Mg2Pt (I4/mcm) | DFT-r2SCAN | heat of formation: -0.74 eV/atom [lab value: formation enthalpy = -196 kJ/mol (at 298 K, by solution calorimetry)]
Ru2Os3AlB4 (Pmmm) | DFT-r2SCAN | ρ: 12.81 g/cc | atomization energy per atom: 6.76 eV/atom | DOS(EF): 0.341 per eV per atom
magnesium indium telluride (I-4) | r²SCAN+rVV10 | mean atomic volume: 35.2 Å³/atom
CsLiCaS2 (I-4m2) | DFT-r2SCAN | net magnetic moment μ: 0.00 μB/atom
AgCdTaS4 (I222) | DD-r²SCANH with spin-orbit coupling | Eg^dir − Eg (DD-r2SCANH): 0.29 eV
O2-lithium cobalt oxide (P63mc) | r²SCAN+U | ⁷Li quadrupolar coupling constant: 0.025 MHz
GdFeH6 (R-3m) | DFT-r2SCAN | frequency of the highest optical mode at q = 0 neglecting LO–TO splitting: 1928 1/cm | frequency of the lowest-lying optical mode: -68 1/cm
Rb6HgSe4 (P63mc) | r²SCAN+rVV10 | heat of formation: -1.18 eV/atom